Computed values

Compound, Space group, Case, Theory, Remark, net spin moment [μ_B/atom], experimental value
orthorhombic MoO4Tl, Cmmm, -, DFT (LDA), -, 0.12, -
alpha-TiCl3, R-3, on the lattice of VCl3, DFT (LDA), -, 0.25, -
V2Co, P-3m1, -, DFT-r2SCAN, doubtful, 0.38, -
Co3AsO8, R-3m, at 10 GPa, DFT-PBEsol, doubtful: a reported test of magnetic order or of stability may not show what is said of it, 0.17, -
tetragonal Li2MnSe4Si, I-42m, under biaxial strain of +1.5% in the (001) plane, DFT-HSE06, -, 0.62, -
SmOF, R-3m, -, DFT-PBEsol, -, 1.67, -
orthorhombic Co2Fe2Mn3, Fmmm, pressure: 6 GPa, DFT-PBEsol, -, 1.43, -
monoclinic CoRu5Sn6, C2/m, "+2.4% (001) biaxial strain, out-of-plane dimension fixed", DFT-r2SCAN, -, 0.40, -
cubic Co2Pu, Fd-3m, -, DFT-r2SCAN, -, 2.11, -
orthorhombic Co3Ni3Pd2, Pmmm, -, DFT-r2SCAN, -, 1.09, -
CuPtF6, P-1, -, HISS, -, 0.12, -
tetragonal Fe2Mn5Ni7, P4/mmm, under biaxial strain of +2.4% in the (001) plane, DFT-HSE06, -, 2.39, -
tetragonal FeNi2Ta, P4/mmm, -, BEEF-vdW, -, 0.21, -
SrFe2Se4, I4/m, "+2.4% biaxial strain in the (001) plane, other dimensions held", DFT-HSE06, -, 0.86, -
orthorhombic ordered MnSe0.5Te0.5, Pmmn, lattice fixed to that of Cd2SeTe, BLYP, -, 2.48, -
tetragonal Ag2Co4NbTi, P-4m2, -, TM, -, 0.10, -
trigonal MgMn3SSe3, P3m1, -, WC, -, 1.87, -
Nd2MnO4, I4/mmm, -, DFT-PBEsol, -, 1.30, -
tetragonal Mn3P, I-4, uniaxial strain ∥ [001]: -1.6%, DFT-PBEsol, -, 0.23, -
L12 AlNi3, -, under biaxial strain of +2% in the (001) plane, DFT-HSE06, -, 0.30, unstrained AlNi3 (Pm-3m): net moment = 0.0563 μB/atom (at a low temperature)
Ba4ZrTaRu2O12, R-3m, +0.5% biaxial strain in the (0001) plane, r2SCAN+D3(BJ), -, 0.15, -
cubic BIr3Sm, Pm-3m, -, PBEsol+U+SOC, -, 0.98, -
Ca2IrAlO6, C2/m, -, vdW-DF2, -, 0.09, -
low-temperature orthorhombic La2NiO4, -, -, N12, -, 0.08, -